Computed values

Q: What does DFT-HSE06 give for MoI₂ (molybdenum iodide) in Cmce, #64 (remark: it relaxed far from the starting structure)?
A: The calculated Eg^dir is 2.65 eV.

Q: What does rev-vdW-DF2 give for rock-salt CeN?
A: The ΔHf is -1.6 eV/atom.
Measurements on it find a formation enthalpy of -78.2 kcal/mol (298 K).

Q: What does DFT (LDA) give for Ba2CoWO6 in Fm-3m?
A: The volume is 12 A^3/atom.
As measured, Ba2CoWO6 (Fm-3m) has a volume of 13.33 Å³/atom (diffraction).

Task: estimate the SCAN result for Mo₂C (molybdenum carbide) in Pbcn, #60.
Answer: a-axis lattice constant 4.699 Å, unit-cell edge length b 6.041 Å and c-axis length 5.204 Å
As measured, it has a = 4.737, b = 6.032, c = 5.202 Å (powder XRD, on the paper's own axes).

Task: estimate the RPBE, Reuss's bound, as under hydrostatic pressure result for hcp Cd.
Answer: bulk modulus K 28 GPa
In the lab, it shows a bulk modulus of 46.7 GPa (300 K).

Q: What does PBE+D3 give for sillenite Bi₁₂SiO₂₀?
A: The bulk modulus K is 62 GPa.
Experiment gives it a bulk modulus of 63 GPa (powder, synchrotron X-ray diffraction under pressure).

Q: What does optB88-vdW give for alpha-MnAs in P6₃/mmc, #194?
A: The ΔHf is -0.2 eV/atom.
When it is measured, the formation enthalpy is -57.7 kJ/mol (NiAs type, 298 K).

Q: What does PET-MAD (a learned potential that was trained on r2SCAN), at its own relaxed structure and not DFT's give for orthorhombic MoO₃?
A: The ΔHf is -2.0 eV/atom.
Measurements on MoO3 (Pnma) find a formation enthalpy of -737 kJ/mol.

Q: What does vdW-DF2 give for HgCl2 in Pnma?
A: The calculated band gap Eg is 2.3 eV.
As measured, it has a band gap of 4.4 eV.

Q: What does rVV10 give for half-Heusler LaPdBi?
A: The modulus of elasticity in shear (isotropic) is 30.0 GPa, the Young's modulus (isotropic average) is 78.6 GPa, the ν_iso is 0.311, the C11 is 118 GPa, the C12 is 45.1 GPa and the C13 is 45.1 GPa.
In experiments on it, the Young's modulus is 83 GPa (half-Heusler, polycrystal, spark plasma sintered, PEM).

Q: What does AM05 give for wurtzite-derived BeSiN₂?
A: The bulk modulus K is 227 GPa.

Q: What does optB86b-vdW give for LaAuSb₂ (lanthanum gold antimonide) in P4/nmm, #129?
A: The ΔHf is -0.8 eV/atom.